Computed values

When In2Ga2AlN5 (C222_1, No. 20) is calculated with HSE06@PBE, the calculated bandgap is 1.65 eV.

We ran PBE on a sheet of BSb (+1.2% biaxial strain in its plane) and found that its calculated bandgap is 0.35 eV.

When GeBiSb3S7 (P3m1, No. 156) is calculated with HSE06@PBE, the calculated bandgap is 0.77 eV.

When BaFe2P2 (I4/mmm, No. 139) is calculated with PBE, the calculated bandgap is 0.00 eV.

When Ge3Si3N8 (Pm, No. 6) is calculated with PBEsol, the calculated bandgap is 3.04 eV.

When PbGe2SnTe5 (P3m1, No. 156) (at 1 GPa) is calculated with LDA, the calculated bandgap is 0.00 eV.

We ran HSE06@PBE on In5GaTe2Se4 (P3m1, No. 156) (+3.6% biaxial strain in the (0001) plane) (remark: doubtful: the gap is so narrow that the bands may be crossed or inverted) and found that its calculated bandgap is 0.14 eV.

We ran revPBE on Cd2SeSO6 (Pm, No. 6) (on the lattice of Pb2SeSO6) and found that its calculated bandgap is 2.01 eV.

We ran PBEsol on a sheet of GeSe (+2% biaxial strain in its plane) and found that its calculated bandgap is 1.02 eV.

When ScP2S4I (P4/mmm) is calculated with r²SCAN, the calculated bandgap is 0.00 eV.

When wurtzite CdSe (P6_3mc, No. 186) is calculated with PBE, the calculated bandgap is 0.50 eV. Experiment gives CdSe (P63mc) a band gap of 1.7 eV (bulk).

We ran HSE06 on Mg2SnSiO6 (R3, No. 146) and found that its calculated bandgap is 5.46 eV.

We ran PBEsol+D3(BJ) on Li4ClI3 (P3m1, No. 156) and found that its calculated bandgap is 4.23 eV.

When NaCl-type RbBr is calculated with RPBE, the calculated bandgap is 4.27 eV. As measured, it has an optical gap of 6.6 eV (lowest absorption peak).

We ran LDA on Ba2TiSnO6 (Fm-3m, No. 225) and found that its calculated bandgap is 2.95 eV.

When SnGeSb2Te5 (Cm, No. 8) (+1% biaxial strain in the (010) plane) is calculated with HSE06, the calculated bandgap is 0.00 eV.